Calculations on BeP4Si2Zn (I-4) with PBEsol (remark: without LO-TO splitting) yield a highest Γ-point phonon frequency of 568 cm⁻¹. With HSE06, we obtain for IrPt5 (C2/m) a DOS within ~0.2 eV of E_F of 1.021 states/eV per atom. Calculations on NaLi2SeCl (I4mm) with LAK yield a CBM effective mass of 0.47 mₑ. Calculations on TiZn (P4/mmm) with PBEsol yield a volume of 14.8 A^3/atom. In the lab, Se2Zr (phase not stated) shows a band gap of 1.2 eV (single crystal, 298 K, indirect, E perpendicular to c, optical transmission). Calculations on Se2Zr (R-3m) with PBE0 yield a theoretical energy gap of 1.56 eV. With HSE06, we obtain for Mg6SeTe5 (R3) (+3% biaxial strain in the (10-10) plane, other dimensions held) a nearest-neighbor distance averaged over all atoms of 2.761 Å, a min. Te–1NN distance of 2.817 Å and a d_max from Te to its first coordination shell of 2.878 Å. With HSE06, we obtain for N2SiZn (R3m) (under an applied pressure of 5 GPa) a theoretical energy gap of 2.17 eV. With r²SCAN, we obtain for Ba2BiK2Sb (P-4m2) (ε_biax = -0.75% in the (100) plane) a lowest Γ-point phonon frequency excluding acoustic modes (imaginary reported as negative) of 29.48 cm⁻¹, a mean clamped-ion dielectric constant of 5.789 and a static refractive index n(0) averaged over directions of 2.406. Experiment gives unstrained CrAu4 (Au4X structure, I4/m) an ordered moment of 3.2 μB (for Cr, literature magnetic measurement). With vdW-DF-C09, we obtain for CrAu4 (C2/m) (+3% biaxial strain in the (001) plane) a DOS within ~0.4 eV of E_F of 0.456 states/eV per atom and a max. atomic spin moment m_s of 3.574 μ_B. Calculations on AsLaRu2Si (I4mm) with PBEsol yield a theoretical energy gap of 0.00 eV. Calculations on CaF6NaRb2 (Fm-3m) (under an applied pressure of 12 GPa) with HISS (remark: doubtful: a missing or small moment may come from starting with too little spin, or none) yield a DOS within ~0.2 eV of E_F of 1.298 states/eV per atom. Calculations on HfAg2Au (I4/mmm) with HSEsol yield a lowest Γ-point phonon frequency excluding acoustic modes (imaginary reported as negative) of 103.7 cm⁻¹. When AgGa0.5In0.5Se2 (alloy, I-42d) is measured, the band gap is 1.4 eV (optical transmission edge). With optB86b-vdW, we obtain for Ag2GaInSe4 (I-4) (remark: doubtful: the gap is so narrow that the bands may be crossed or inverted) a theoretical energy gap of 0.11 eV. With PBEsol, we obtain for NiTi2Zr (P4/mmm) a volume of 16.1 A^3/atom. Calculations on HfMgN2 (I41/amd) with DD-r2SCANH yield a theoretical energy gap of 2.03 eV. With r²SCAN, we obtain for O7Sb2Sr2 (Imma) (ε_biax = -0.8% in the (001) plane) a static dielectric constant of 13.3. With r²SCAN, we obtain for Ta (Pm-3n) a DOS within ~0.2 eV of E_F of 0.753 states/eV per atom. Calculations on MnSi4 (Im-3m) with PBEsol yield a ρ of 3.844 g cm⁻³, a nearest-neighbor distance averaged over all atoms of 2.272 Å, an a-axis lattice constant of 5.248 Å and an average nearest-neighbor distance at the 2-coordinate Si site of 2.272 Å. With HSE06, we obtain for Fe4SbAs (Imma) (remark: doubtful) a volume of 15.8 A^3/atom. Calculations on AlRu2Sc3 (P4/mmm) with PBEsol yield a single-crystal elastic constant C33 of 155.6 GPa, a single-crystal elastic constant C44 of 59.12 GPa, a ν_VRH of 0.293, a polycrystalline P-wave velocity of 5.770 km/s, an isotropic aggregate V_S of 3.120 km/s and a Debye temperature (elastic) of 403.5 K. Calculations on BIn3P3Sb (Amm2) with HSE06 (remark: without LO-TO splitting) yield a highest Γ-point phonon frequency of 600 cm⁻¹. Calculations on O2S2Ti3Zr (P3m1) with PBEsol yield a compression modulus of 181 GPa. Experiment gives YVO4 (I41/amd) a band gap of 3.8 eV. With BEEF-vdW, we obtain for scheelite-type YVO4 (I41/a) a theoretical direct gap E_g,dir of 2.667 eV. With PBEsol, we obtain for Al2Ir (Immm) a DOS within ~0.2 eV of E_F of 0.182 states/eV per atom, a mean Fermi speed of 7.778 10⁵ m/s, a Voigt–Reuss–Hill shear modulus of 119.7 GPa, a Hill-averaged Young's modulus of 297.6 GPa, an orientationally averaged unscreened plasma frequency of 4.674 eV and a product of resistivity and electron mean free path, averaged over directions of 18.63 10⁻¹⁶ Ω m².